- CaLaPt2Zn2 [#164], at the lattice parameters of SrLaPt2Zn2: PBEsol (remark: without LO-TO splitting) highest zone-center phonon 191 cm⁻¹
- K2MgGeTe4 [#121], at the lattice parameters of K2MgSnTe4: PBEsol (remark: without LO-TO splitting) highest zone-center phonon 253 cm⁻¹
- LaPbO2Br [I4mm]: r²SCAN (remark: without LO-TO splitting) highest zone-center phonon 433 cm⁻¹
- ordered In0.2Ga0.6Al0.2Sb [#160], ε_biax = +2% in the (0001) plane, all other strains zero: GAM (remark: without LO-TO splitting) highest zone-center phonon 284 cm⁻¹
- K2CaSn2S4 [C2/m], +3.6% biaxial strain in the (100) plane: r²SCAN (remark: without LO-TO splitting) highest zone-center phonon 316 cm⁻¹
- Sc3PtIn2 [#123]: r²SCAN (remark: without LO-TO splitting) highest zone-center phonon 242 cm⁻¹
- zinc-blende ZnS [#216], under biaxial strain of -0.8% in the (110) plane: PBEsol (remark: without LO-TO splitting) highest zone-center phonon 285 cm⁻¹; vs expt.: unstrained ZnS (F-43m): highest zone-centre phonon = 278 cm⁻¹ (at 16 K, by Raman scattering)
- Ba4SbICl4 [#8], uniaxial [010] strain of +1%: PBEsol (remark: without LO-TO splitting) highest zone-center phonon 187 cm⁻¹
- ordered Zn0.5Cd0.5Se0.25Te0.75 [#5]: MACE-MPA-0 (machine-learned potential) (remark: without LO-TO splitting) highest zone-center phonon 183 cm⁻¹
- AuAgIn3Sn [#25], under 4.5 GPa pressure: PBEsol (remark: without LO-TO splitting) highest zone-center phonon 171 cm⁻¹
- HfCu3S4 [#215], at the lattice parameters of HfAg3S4: r²SCAN (remark: without LO-TO splitting) highest zone-center phonon 391 cm⁻¹
- AsSCl [#186]: LDA (remark: without LO-TO splitting) highest zone-center phonon 355 cm⁻¹